Simulation summary

compound & space group & case & functional & remark & result & expt. \\
\hline
Au & C2/m & - & HISS+SOC & - & computed bandgap energy 0.00 eV & Au (phase not stated): band gap 0 eV (a metal, no gap) \\
Mn2GeI6 & P-31m & sheet, 2 layers & HSEsol & not the ground state & electron affinity χ 2.96 eV & - \\
Fr$_{2}$Na$_{3}$Br$_{5}$(100) slab & C2/m & film 13.2 angstroms in thickness & rMGGAC & - & valence band maximum below the vacuum level 5.85 eV & - \\
SrSnSeS & Cm & - & AM05 & doubtful: it includes the strain energy of another functional's geometry & ΔH$_{f}$ -1.35 eV/atom & - \\
Y$_{2}$PdAs$_{2}$(10$\bar{1}$0) slab & P6$_{3}$mc & film 14.7 angstroms in thickness & vdW-DF-cx & - & WF 3.19 eV & - \\
Cu2HfAs2 & P-3m1 & - & DFT-HSE06 & - & DOS within ~0.4 eV of E$_{F}$ 0.110 states/eV per atom & - \\
Sr$_{7}$Bi$_{3}$O$_{2}$ & I4/mmm & - & DFT-HSE06 & doubtful & DOS within ~0.4 eV of E$_{F}$ 0.375 states/eV per atom & - \\
Ta$_{3}$Sn & P4/mmm & neutral tantalum monovacancy (site 1 of 2), 32 atoms per supercell & r²SCAN+SOC & - & DOS within ~0.4 eV of E$_{F}$ 0.662 states/eV per atom & - \\
La$_{7}$Bi$_{2}$SbN$_{2}$ & I4/mmm & neutral lanthanum monovacancy (site 1 of 3), 24-atom supercell, elemental reference states & MACE-MPA-0 (machine-learned potential) & - & defect formation energy 0.07 eV & - \\
TiMnIrZn(110) slab & F$\bar{4}$3m & film 8.5 angstroms in thickness & mBEEF & doubtful & WF 4.64 eV & - \\
ScTi$_{7}$In$_{2}$C$_{4}$P$_{2}$ & Aem2 & dopants far apart & vdW-DF2 & - & DOS within ~0.4 eV of E$_{F}$ 0.533 states/eV per atom & - \\
MgCdZn6O8 & P3m1 & neutral O vacancy (site 4 of 4), 32-atom cell & DFT-HSE06 & - & computed largest gap near E$_{F}$ 1.953 eV; computed electronic gap between occupied and empty levels 1.953 eV & - \\
YAlGe & I4/mmm & gallium atom occupying an aluminum lattice site, substituted fraction x = 1/10 & DFT-HSE06 & - & substitution energy E$_{sub}$ 0.15 eV & - \\
Mg$_{2}$LaY$_{2}$(001) slab & Cmcm & film 11.0 angstroms in thickness & DFT-r2SCAN & - & surface energy 0.93 J/m² & - \\
PbO & P212121 & - & r²SCAN+rVV10 & - & average volume per atom 18.9 Å³ per atom & PbO (P4/nmm): volume 19.83 Å³/atom (295 K, diffraction) \\
NiCuAg$_{5}$Zn & Pmmm & - & DFT-PBEsol & - & ΔH$_{f}$ 0.08 eV/atom & - \\
iron (Fe) & P6/mmm & (10$\bar{1}$0) slab, film 4.5 angstroms in thickness & DFT-PBEsol & - & WF 4.30 eV & Fe (Im-3m): work function 4.31 eV (polycrystal) \\
Ba4Sr8Mg3In & I4mm & - & r²SCAN+SOC & doubtful: it includes the strain energy of another functional's geometry & enthalpy of mixing ΔH$_{mix}$ from the P4mm end members BaSr$_{2}$Mg and BaSr$_{2}$In -4.834 meV per atom & - \\
Mg$_{3}$La$_{3}$Ir$_{2}$Au(10$\bar{1}$0) slab & P$\bar{6}$2m & film 19.6 angstroms in thickness & SOGGA & doubtful: it includes the strain energy of another functional's geometry & surface energy 1.07 J/m² & - \\
HfTi$_{2}$MoN$_{4}$ & P$\bar{3}$m1 & neutral nitrogen monovacancy (next to 3 Mo and 3 Ti), 32 atoms per supercell & DFT-PBEsol & - & DOS within ~0.4 eV of E$_{F}$ 0.542 states/eV per atom & - \\
Nb$_{3}$Co$_{8}$Pt & P3m1 & tantalum atom occupying a niobium lattice site (next to 12 Co, 1 Nb and 3 Pt), substituted fraction x = 1/9 & DFT-PBEsol & not the ground state & DOS within ~0.4 eV of E$_{F}$ 1.311 states/eV per atom; spin polarization near E$_{F}$ -7.26 %; net magnetic moment of the simulation cell (spin only) 5.277 μ_B; largest single-site spin moment (m$_{max}$) 0.673 μ_B & - \\
TiMo$_{3}$Se$_{6}$Te$_{2}$ & Imm2 & - & r²SCAN+D3(BJ) & - & DOS within ~0.4 eV of E$_{F}$ 0.448 states/eV per atom & - \\
NbW2Mo4 & I4mm & (100) surface, 7.9 Å film & PET-OMAD-S (machine-learned potential) & doubtful: the cell's symmetry or starting geometry may have kept it from a lower structure & surface energy 3.68 J/m² & - \\
LaRhPdSi2 & I-4m2 & (100) surface, 4.1 Å film & PBEsol+DMFT & - & maximum long-time d-shell magnetic moment in the paramagnetic phase 0.052 μ_B; maximum equal-time d-shell moment 1.153 μ_B; mass enhancement m*/m 1.019 & - \\
ordered GaP$_{0.6}$As$_{0.4}$(100) slab & Imm2 & film 3.9 angstroms in thickness & r²SCAN+D4 & - & electron affinity χ 3.60 eV & - \\
Mn$_{2}$Cr$_{3}$FeO$_{8}$ & R$\bar{3}$m & neutral antisite iron on the chromium sublattice, 28 atoms per supercell & DFT-r2SCAN & - & computed largest gap near E$_{F}$ 0.520 eV; computed electronic gap between occupied and empty levels 0.520 eV & - \\
BaPtGe & P213 & (001) surface, 6.7 Å film & DFT-PBEsol & - & electron affinity χ 3.02 eV & - \\
Sr$_{3}$Pt$_{4}$Al$_{4}$ & I$\bar{4}$2m & - & DFT-r2SCAN & - & lattice constant a 7.849 Å; c 7.862 Å & - \\
NiAs-type IrSn & P6$_{3}$/mmc & manganese atom occupying an iridium lattice site, 16.7% Mn-doped & AM05 & - & DOS within ~0.4 eV of E$_{F}$ 0.541 states/eV per atom; spin polarization near E$_{F}$ -22.09 %; net magnetic moment of the simulation cell (spin only) 3.405 μ_B; largest single-site spin moment (m$_{max}$) 3.259 μ_B & - \\
MgRh$_{4}$Al$_{3}$ & P4/mmm & neutral antisite rhodium on the aluminum sublattice (site 2 of 3), 32 atoms per supercell & optB88-vdW & - & DOS within ~0.4 eV of E$_{F}$ 0.356 states/eV per atom & - \\
CrTi3C3N & Cm & neutral C vacancy (site 1 of 3), 32-atom cell & PBEsol+DMFT & - & maximum long-time d-shell magnetic moment in the paramagnetic phase 1.870 μ_B; maximum equal-time d-shell moment 2.499 μ_B & - \\
Na$_{2}$Li$_{2}$ZrO$_{4}$ & C2/m & neutral native lithium interstitial, 27 atoms per supercell & DFT-r2SCAN & - & computed electronic gap between occupied and empty levels 0.160 eV & - \\